Simulation summary

r²SCAN run on Pd3Te2 (Ibam) finished: V_zz at the Te nucleus = -6.49 ×10²¹ V/m², Te quadrupolar asymmetry parameter η_Q = 0.70
r2SCAN+SOC run on C7H8O9PbS (P-1) finished: magnitude of the valence-band spin splitting = 0.00 meV, k-linear spin-splitting coefficient of the valence band = 0.00 eV Å, conduction band spin-splitting energy = 0.00 meV, conduction band spin splitting parameter α_c = 0.00 eV Å
r2SCAN shifted to the HSE06 gap run on langasite-type La3Zn3Ge2SbO14 finished: optical absorption edge at 1 μm⁻¹ (direct transitions only) = 5.08 eV, theoretical absorption onset relative to the band gap = 0.32 eV, optical absorption edge at 10 μm⁻¹ (direct transitions only) = 6.04 eV, linear absorption coefficient (direct transitions, 589 nm) = 0.00 per μm, ideal solar cell efficiency η (thickness L = 0.5 μm, direct absorption) = 0.0 %
r²SCAN run on SrCu2CdF8 (I-4) finished: effective mass of electrons in the (001) plane = 10 m_e
r²SCAN run on CsNiHfS3 (Cmcm) finished: saturation magnetic polarisation J_s = 0.083 T, spin polarization at E_F = -100 %
r2SCAN+rVV10 run on C4H10N4O2 (P-1) finished: atomic volume = 8.1 A^3/atom [measured: volume 8.77 Å³/atom (295 K, diffraction)]
r²SCAN run on NASICON-type AgSn2(PO4)3 finished: elastic constant C11 = 224 GPa, elastic constant C12 = 109 GPa, elastic constant C13 = 99.9 GPa, elastic constant C33 = 184 GPa, elastic constant C44 = 61.7 GPa, elastic constant C14 = -8.7 GPa
r²SCAN run on TlAgRuF6 (C2) finished: net magnetic moment μ = 0.00 μ_B/atom
r2SCAN+rVV10 run on Cs3PaTe4 (Cmmm) finished: B_0 = 20 GPa
r²SCAN run on CsRbTeF6 (P3) finished: basal-plane hole effective mass = 8.2 m_e, hole mass parallel to the c-axis = 16 m_e
r2SCAN+rVV10 shifted to the HSE06 gap run on Cs2PaBr2Cl4 (C2/m) finished: refractive index n (λ → ∞) = 1.71, electronic dielectric constant = 2.93, index of refraction at 589 nm = 1.73, Δn(λ → ∞) = 0.035, double refraction for 589 nm light = 0.039, constringence = 46
r²SCAN run on IrCu2Zn (I-4m2) finished: average net Bader charge per Ir atom = -0.79 e, average net Bader charge per Cu atom = 0.16 e, average net Bader charge per Zn atom = 0.46 e
r2SCAN+U run on La4Co3RuO12 (P-1) finished: formation energy = -2.60 eV atom⁻¹
r²SCAN run on CaPdZnGe2 (I-4m2) finished: imaginary part of the dielectric constant due to interband transitions at 3 eV = 17, imaginary part of the dielectric constant due to interband transitions at 5 eV = 7.2
r²SCAN run on La3Pt4As2 (C2/m) finished: closest Pt–As contact distance = 2.49 Å, closest La–Pt contact distance = 3.18 Å
r²SCAN run on Y6Ir5 (Immm) finished: closest Y–Ir contact distance = 2.94 Å